Computed values

crystal & space group & measured & method & result \\
\hline
C2HN3 & Cmc21 & - & r2SCAN meta-GGA & heat of formation 0.25 eV per atom \\
tetragonal In3MnCl5 & I4/mcm, tetragonal & - & r²SCAN+U+rVV10 & ab-plane effective electron mass 0.52 m0; electron effective mass along c 4.8 m0 \\
tetragonal In6Ba & P4/nbm, tetragonal & - & r2SCAN meta-GGA & mean atoms-in-molecules (AIM) charge on Ba 1.21 e; mean atoms-in-molecules (AIM) charge on In -0.20 e \\
CaIr6In6 & Immm & - & r2SCAN meta-GGA & computed Eg 0.00 eV \\
trigonal In2NbTi3N2 & P3m1, trigonal & - & r2SCAN meta-GGA & number of electrons in occupied 5p states per In atom 2.3; indium 5p band centre (filled states only, Fermi level at zero) -3.43 eV; number of electrons in occupied 2p states per N atom 4.1; nitrogen 2p band centre (filled states only, Fermi level at zero) -5.92 eV \\
SrPdZnSb2 & P4/nmm & - & r2SCAN meta-GGA & computed Eg 0.00 eV \\
monoclinic In2Ba3As4 & C2/m, monoclinic & - & HSE06 hybrid DFT & computed minimum direct energy gap 0.76 eV; computed E_gap with SO coupling 0.48 eV \\
Y3Pd4Al2 & C2/m & - & r2SCAN meta-GGA & computed Eg 0.00 eV \\
CuCmS2 & P21/c & - & HSE06 hybrid DFT & computed Eg 2.19 eV \\
orthorhombic Al2NbZr & Pnma, orthorhombic & - & r2SCAN meta-GGA & Al–Al nearest-neighbor distance 2.62 Å; NN Nb–Al separation 2.77 Å; NN Zr–Al separation 2.82 Å \\
triclinic C20H24N2O10 & P-1, triclinic & - & r²SCAN+rVV10 & cell volume per atom 8.3 Å^3/atom \\
monoclinic Rb2GeS3 & C2/m, monoclinic & - & HSE06 hybrid DFT & computed Eg 3.39 eV \\
orthorhombic TaTe2 & Pnma, orthorhombic & TaTe2 (C2/m): band gap = 0 eV (metallic, no gap) & HSE06 hybrid DFT & computed Eg 0.00 eV \\
tetragonal Cu3Pt4Mn & I4/mmm, tetragonal & - & r2SCAN meta-GGA & computed Eg 0.00 eV \\
monoclinic GaAsS4 & P21/c, monoclinic & - & r²SCAN+rVV10 & hole density-of-states effective mass 3.6 m0; effective density of states in the valence band at 300 K 1.7e+20 cm^-3; valence-band separation Ev1 − Ev2 0.13 eV \\
orthorhombic PtPd2Co2 & Immm, orthorhombic & - & r2SCAN meta-GGA & number of electrons in occupied 3d states per Co atom 7.6; cobalt 3d band centre (filled states only, Fermi level at zero) -2.79 eV; number of electrons in occupied 4d states per Pd atom 9.3; palladium 4d band centre (filled states only, Fermi level at zero) -3.11 eV; number of electrons in occupied 5d states per Pt atom 9.0; platinum 5d band centre (filled states only, Fermi level at zero) -3.75 eV \\
Cu3P4S3Br3 & Pnma & - & r2SCAN meta-GGA & electron DOS mass mde 4.8 m0; effective density of states for electrons at T = 300 K 2.6e+20 cm^-3; energy offset of the second conduction band from the first 0.00 eV; hole mass 1.3 m0; hole density-of-states effective mass 1.3 m0; effective density of states in the valence band at 300 K 3.8e+19 cm^-3 \\
triclinic (C6H18N2)Cl2 & P-1, triclinic & - & r²SCAN+rVV10 & me* (23° from [1−11]) 0.70 m0; me* (15° from [011]) 1.1 m0; electron effective mass along a direction 16° from [100] 3.7 m0 \\
monoclinic PdNi2Ge2 & Pm, monoclinic & - & r2SCAN meta-GGA & CIELAB lightness 78; CIELAB red-green coordinate a* 1; color parameter b* 6; CIELAB chroma 6 \\
tetragonal Sn4La10N3 & I4/mmm, tetragonal & - & r2SCAN meta-GGA & reflectivity (450 nm) 41 %; reflectivity (550 nm) 45 %; reflectivity (633 nm) 43 %; reflectivity (650 nm) 43 % \\
monoclinic Sc2Te3 & C2/c, monoclinic & - & r²SCAN+rVV10 & me* (2° from [101]) 0.24 m0; b-axis electron effective mass 0.27 m0; effective electron mass m*e (∥ [10−1]) 1.7 m0 \\
monoclinic Bi2La4AsSe & P2/m, monoclinic & - & r²SCAN+rVV10 & stiffness coefficient c44 52.8 GPa; stiffness coefficient c55 52.6 GPa; stiffness coefficient c66 36.8 GPa; stiffness coefficient c15 -20.2 GPa; stiffness coefficient c25 19.9 GPa; stiffness coefficient c35 -0.3 GPa \\
monoclinic Ga3Cu8La3 & C2/m, monoclinic & - & r2SCAN meta-GGA & number of electrons in occupied 5d states per La atom 2.4; lanthanum 5d band centre (filled states only, Fermi level at zero) -2.50 eV; number of electrons in occupied 4f states per La atom 0.2; lanthanum 4f band centre (filled states only, Fermi level at zero) -1.95 eV; number of electrons in occupied 3d states per Cu atom 9.7; copper 3d band centre (filled states only, Fermi level at zero) -3.23 eV \\
monoclinic Zn7Ni4La3 & C2/m, monoclinic & - & r2SCAN meta-GGA & plasma frequency 3.26 eV; rms band velocity at the Fermi level 3.52 ×10⁵ m/s; ρλ 17.6 ×10⁻¹⁶ Ω m²; minimum plasma frequency 2.49 eV; maximum plasma energy ħω_p 3.98 eV; ρ × λ (best axis) 12.6 ×10⁻¹⁶ Ω m² \\